Simulation summary

| formula | space group | case | functional | remark | result | measured |
|---|---|---|---|---|---|---|
| SnGe3Si2N8 | Pm | Al substituting for Ge (site 1 of 3), 16.7% Al | HSE06 | doubtful | computed largest E_g near the Fermi energy 2.603 eV; total magnetic moment per cell 0.998 μB | - |
| trigonal BN | #156 | point defect Be_B (site 1 of 2), 25% Be doping, +1% biaxial strain in the (0001) plane | HSE06 | doubtful: the moment doesn't fit the electron count, so bands are partly filled on this k-mesh | computed largest E_g near the Fermi energy 2.289 eV; computed highest occupied to lowest unoccupied eigenvalue gap 0.000 eV; total magnetic moment per cell 0.673 μB; maximum atom-resolved spin moment 0.435 μB | undoped BN (phase not stated): band gap = 5.9 eV (298 K) |
| orthorhombic FeSbO4 | #65 | - | r2SCAN0 | - | computed largest E_g near the Fermi energy 4.327 eV; computed highest occupied to lowest unoccupied eigenvalue gap 4.327 eV; maximum atom-resolved spin moment 4.325 μB | - |
| alpha-cristobalite GeO2 | #92 | - | PBEsol | - | computed largest E_g near the Fermi energy 3.390 eV; computed highest occupied to lowest unoccupied eigenvalue gap 3.390 eV | GeO2 (rutile, P42/mnm): band gap = 4.68 eV |
| orthorhombic ordered Ga0.5Al0.5N | #21 | point defect V_Al×, biaxially strained by -1.5% in the (110) plane ({100} in cubic notation), cell of 32 atoms | HSE06@PBE | - | computed largest E_g near the Fermi energy 2.111 eV; computed highest occupied to lowest unoccupied eigenvalue gap 1.040 eV; total magnetic moment per cell 3 μB; maximum atom-resolved spin moment 0.226 μB | - |
| SrSi2 | Pnma | neutral Sr vacancy (9-fold site), 24-atom cell | PBE | doubtful: the moment doesn't fit the electron count, so bands are partly filled on this k-mesh | computed largest E_g near the Fermi energy 0.369 eV; computed highest occupied to lowest unoccupied eigenvalue gap 0.000 eV | undoped SrSi2 (SrSi2 type, P4332): band gap = 0.04 eV (thermal gap from carrier density at 180-300 K, Hall carrier density) |
| cubic MgO | #225 | point defect Zn_Mg, 1/16 substitution | PBE0@PBE | - | computed largest E_g near the Fermi energy 6.987 eV; computed highest occupied to lowest unoccupied eigenvalue gap 6.987 eV | undoped MgO (Fm-3m): band gap = 7.6 eV |
| tetragonal MgZn2O3 | #119 | point defect La_Mg, 1/5 substitution | PBE | - | computed largest E_g near the Fermi energy 1.469 eV; computed highest occupied to lowest unoccupied eigenvalue gap 0.000 eV | MgZn2O3 (alloy, P63mc): band gap = 3.99 eV (film, optical transmission) |
| tetragonal CdZn2S2Se | #119 | point defect Cu_i×, 30-atom supercell | PBEsol | - | computed largest E_g near the Fermi energy 1.015 eV; computed highest occupied to lowest unoccupied eigenvalue gap 0.000 eV | - |
| monoclinic CsNaH2O2 | #6 | - | r2SCAN+D3(BJ) | doubtful: it relaxed to a cell whose proportions differ from the given one's by over 8% | computed largest E_g near the Fermi energy 3.125 eV; computed highest occupied to lowest unoccupied eigenvalue gap 3.125 eV | - |
| trigonal Pb2SnS2Te | #156 | point defect S_i×, 24-atom supercell | HSE06 | - | computed largest E_g near the Fermi energy 0.584 eV; computed highest occupied to lowest unoccupied eigenvalue gap 0.584 eV | - |
| calcite-type aluminium orthoborate | - | zinc dopant on a boron site, site fraction 1/8 | PBEsol | - | computed largest E_g near the Fermi energy 5.277 eV; computed highest occupied to lowest unoccupied eigenvalue gap 0.000 eV | - |
| trigonal Sr6Mg11AlSb12 | #157 | - | r2SCAN | - | computed largest E_g near the Fermi energy 1.079 eV; computed highest occupied to lowest unoccupied eigenvalue gap 0.000 eV | - |
| trigonal ordered In0.25Ga0.75Se | #156 | point defect V_Ga× (site 3 of 3), 32-atom supercell | PBE+D3(BJ) | - | computed largest E_g near the Fermi energy 0.432 eV; computed highest occupied to lowest unoccupied eigenvalue gap 0.000 eV | - |
| tetragonal HfZrGeSnO8 | #82 | - | HSE06@PBE | - | computed largest E_g near the Fermi energy 5.302 eV; computed highest occupied to lowest unoccupied eigenvalue gap 5.302 eV | - |
| trigonal Mo3WS5Se3 | #156 | - | SCAN | - | computed largest E_g near the Fermi energy 0.691 eV; computed highest occupied to lowest unoccupied eigenvalue gap 0.691 eV | - |
| rhombohedral ScBiO3 | #161 | - | HSE06 | - | computed largest E_g near the Fermi energy 4.263 eV; computed highest occupied to lowest unoccupied eigenvalue gap 4.263 eV | - |
| monoclinic Cd3ZnS2Se2 | #6 | point defect In_Cd (site 3 of 3), (001) biaxial strain ε_∥ = +1.2% (ordered-cell indexing), 8.33% In | PBE | - | computed largest E_g near the Fermi energy 0.695 eV; computed highest occupied to lowest unoccupied eigenvalue gap 0.000 eV | - |
| orthorhombic InGaAlP3 | #20 | point defect Sn_Ga, 1/4 substitution | LDA | - | computed largest E_g near the Fermi energy 1.111 eV; computed highest occupied to lowest unoccupied eigenvalue gap 0.000 eV | - |
| Hf2ZrSi3N8 | P1 | neutral N vacancy (site 8 of 8), 28-atom cell | PBE | - | computed largest E_g near the Fermi energy 1.095 eV; computed highest occupied to lowest unoccupied eigenvalue gap 0.089 eV | - |
| BaAl2B2O7 | R32 | - | PBE | - | computed largest E_g near the Fermi energy 4.799 eV; computed highest occupied to lowest unoccupied eigenvalue gap 4.799 eV | optical gap = 6.19 eV |
| wulfenite (PbMoO4) | - | point defect Mo_i×, 24-atom supercell | HSE03 | - | computed largest E_g near the Fermi energy 1.578 eV; computed highest occupied to lowest unoccupied eigenvalue gap 1.578 eV | - |
| WMoS4 | - | In substituting for Mo in a sheet, under +1% of biaxial strain in its plane, 16.7% In | HSE06@PBE | doubtful | computed largest E_g near the Fermi energy 0.875 eV; total magnetic moment per cell 2.999 μB | - |
| ZnO | P63mc | - | r2SCAN | - | computed largest E_g near the Fermi energy 1.167 eV; computed highest occupied to lowest unoccupied eigenvalue gap 1.167 eV | ZnO (phase not stated): band gap = 3.4 eV (Zn-excess phosphor) |
| orthorhombic ordered Sn0.5Si0.5O2 | #65 | - | PBE0@PBE | - | computed largest E_g near the Fermi energy 4.769 eV; computed highest occupied to lowest unoccupied eigenvalue gap 4.769 eV | - |
| tetragonal SrCaW2O8 | #82 | point defect Ta_W (site 1 of 2), 1/4 substitution | HSE06 | - | computed largest E_g near the Fermi energy 4.679 eV; computed highest occupied to lowest unoccupied eigenvalue gap 0.291 eV; total magnetic moment per cell 1 μB; maximum atom-resolved spin moment 0.335 μB | - |
| ScInAlN3 | P3m1 | neutral Sc vacancy, 24-atom cell | LDA (VWN) | - | computed largest E_g near the Fermi energy 1.901 eV; computed highest occupied to lowest unoccupied eigenvalue gap 0.000 eV | - |
| zinc-blende BP | #216 | point defect B_P×, 54-atom supercell | HSE06 | doubtful: the moment doesn't fit the electron count, so bands are partly filled on this k-mesh | computed largest E_g near the Fermi energy 1.585 eV; computed highest occupied to lowest unoccupied eigenvalue gap 0.000 eV; total magnetic moment per cell 1.25 μB; maximum atom-resolved spin moment 0.143 μB | undoped BP (zinc blende, F-43m): band gap = 2.0 eV |
| trigonal GaAl2PAs2 | #156 | point defect V_As× (next to 3 Al and 1 Ga), biaxial ε_∥ = +1.5%, (0001) plane in the ordered lattice's basis, cell size 24 atoms | r2SCAN | doubtful | computed largest E_g near the Fermi energy 0.501 eV | - |
| trigonal ordered Mg0.5Zn0.5Se | #156 | point defect As_Se (next to 1 Mg and 3 Zn), 1-in-18 doping, with -0.8% equibiaxial strain parallel to (0001) | RPBE | - | computed largest E_g near the Fermi energy 1.686 eV; computed highest occupied to lowest unoccupied eigenvalue gap 0.000 eV | - |
| rhombohedral Sc2ZnGeO6 | #146 | point defect V_Sc× (site 2 of 2), 40-atom supercell | r2SCAN | - | computed largest E_g near the Fermi energy 2.529 eV; computed highest occupied to lowest unoccupied eigenvalue gap 0.743 eV | - |
| cubic AlP | - | point defect Cd_Al, 1/27 substitution | PBE0 | - | computed largest E_g near the Fermi energy 1.843 eV; computed highest occupied to lowest unoccupied eigenvalue gap 0.816 eV; maximum atom-resolved spin moment 0.074 μB | undoped AlP (F-43m): band gap = 2.5 eV |